DFT results

Task: estimate the r²SCAN result for ordered Hf₀.₅Ti₁.₅AlC (P3m1, no. 156).
Answer: calculated energy gap 0.00 eV

In experiments on ScP (Fm-3m) at ambient pressure, the band gap is 1.1 eV (p to d gap).
Task: estimate the GGA-PBEsol result for rock salt scandium monophosphide (Fm3̄m, no. 225) (at 8 GPa).
Answer: calculated energy gap 0.00 eV

Task: estimate the r²SCAN result for MoWCSi (P3m1, no. 156).
Answer: calculated energy gap 0.00 eV

Q: What does GGA-PBEsol give for Ru₂CaGe₂ (I4/mmm, no. 139)?
A: The calculated energy gap is 0.00 eV.

Task: estimate the GGA-PBEsol result for B₂AlN₃ (I4̄m2, no. 119).
Answer: calculated energy gap 3.02 eV

When CdTe (F-43m) is measured, the band gap is 1.47 eV (300 K).
Task: estimate the GW (G0W0 from PBE) result for zinc-blende CdTe (F-43m).
Answer: calculated energy gap 1.39 eV

In experiments on Cd0.25Zn0.75O (alloy, P63mc), the band gap is 2.46 eV (film, near-band-edge luminescence).
Q: What does HSE06@PBE give for ordered Cd₀.₂₅Zn₀.₇₅O (P4̄3m, no. 215)?
A: The calculated energy gap is 1.95 eV.

Task: estimate the GGA-PBE result for Pb₂Cr (P6₂22, no. 180).
Answer: calculated energy gap 0.00 eV